- Au₈AgSi₂ (gold silver silicide) in C2/m: OFR2 (remark: doubtful: it includes the strain energy of another functional's geometry) heat of formation 0.05 eV atom⁻¹
- Ba₂Lu₂S₅ (barium lutetium sulfide) in Ima2: r2SCAN heat of formation -2.34 eV atom⁻¹
- Ba₃Si₄ (barium silicide) in Immm: SCAN+rVV10 (remark: doubtful: it includes the strain energy of another functional's geometry) heat of formation -0.48 eV atom⁻¹; vs lab value: Ba3Si4 (P42/mnm): formation enthalpy = -354.9 kJ/mol, or -0.5255 eV/atom (powder, Knudsen effusion vapour pressures)
- Cu2ZnSnS4 in Ama2: MS-B86bl (remark: doubtful: it includes the strain energy of another functional's geometry) heat of formation -0.27 eV atom⁻¹; vs lab value: Cu2ZnSnS4 (I-4): formation enthalpy = -467.6 kJ/mol
- Mo₂SSe₃ in P2₁/m: rev-vdW-DF2 heat of formation -0.78 eV atom⁻¹
- Ga₂Hf₂O₇ (gallium hafnium oxide) in C2/m: r2SCAN heat of formation -2.78 eV atom⁻¹
- Cd5ZnSSe5 in P3m1: HSE06 heat of formation -0.74 eV atom⁻¹
- In5AlAs3Sb3 in Amm2: PBEsol heat of formation 0.00 eV atom⁻¹
- Ni3PtPd3Al in C2/c: BEEF-vdW (remark: doubtful: it includes the strain energy of another functional's geometry) heat of formation -0.21 eV atom⁻¹
- SnAl₂GeP₄ in Fmm2: LAK (remark: doubtful: it includes the strain energy of another functional's geometry) heat of formation -0.18 eV atom⁻¹
- Hf₂VSe₄Te₂ in C2/m: r2SCAN-L (remark: doubtful: it includes the strain energy of another functional's geometry) heat of formation -1.00 eV atom⁻¹
- NaGaCl₃Br in Cm, ordered Cm structure with 44% unlike-atom pairs: r2SCAN heat of formation -1.55 eV atom⁻¹